| crystal | symmetry | experiment | theory | birefringence | refractive index |
|---|---|---|---|---|---|
| trigonal CaNb₂O₆ | #147 | CaNb2O6 (Pbcn): refractive index = 2.1 (along b, immersion in S-Se melts) | r²SCAN, of the electrons alone, at long wavelengths | 0.394 | 2.041 |
| orthorhombic Al₂O₃ | #36 | Al2O3 (corundum, R-3c): size of the birefringence = 0.008 (single crystal, visible); Al2O3 (ruby, R-3c): refractive index = 1.77 (ruby) | r²SCAN, of the electrons alone, at long wavelengths | 0.023 | 1.563 |